First-principles data

[MACE-MPA-0 (machine-learned potential)] SrAg2Si2 in I4/mmm, No. 139, pressure: 1 GPa: volume = 20.5 Å³/atom [observed: SrAg2Si2 (I4/mmm) at ambient pressure: volume = 20.11 Å³/atom (diffraction)]
[rVV10] InAl5N5Sb in P3m1: volume = 14.4 Å³/atom
[rigid-ion Morse (force field)] SnGe3O8 in R-3, No. 148: volume = 9.5 Å³/atom
[EAM (force field)] MoFe2Al in I4/mmm, No. 139, +0.75% equibiaxial strain in (001): volume = 13.7 Å³/atom
[PET-OMAD-S (machine-learned potential)] NaSbSTe in Pmm2: volume = 25.5 Å³/atom
[PBEsol] MgZnTe2 in R3m, at 0.5 GPa: volume = 30.2 Å³/atom
[PBEsol] Ru2Ni2CuAl5 in P2/m, No. 10, under uniaxial strain of +2.4% in the [001] direction: volume = 12.7 Å³/atom
[PET-OMAD-S (machine-learned potential)] GePSe3 in P21/c: volume = 23.4 Å³/atom
[PBEsol] MnFe5 in P2/m, No. 10, +0.5% equibiaxial strain in (010): volume = 10.8 Å³/atom
[PBE] Ba4CaO5 in I4/mmm, No. 139, +1.6% equibiaxial strain in (100): volume = 21.3 Å³/atom
[PBE] fluorite-type PtSn2 in Fm-3m: volume = 23.3 Å³/atom [observed: volume = 22.19 Å³/atom (diffraction)]
[PET-OMat-S+D3(BJ) (machine-learned potential)] LuTlPI in R3m, No. 160, -3.6% equibiaxial strain in (0001): volume = 28.6 Å³/atom